Computed values

[HSE06] wurtzite gallium phosphide: calculated bandgap energy = 2.21 eV; vs expt.: GaP (P63mc): band gap = 2.19 eV (nanostructure, film, 10 K, photoluminescence excitation)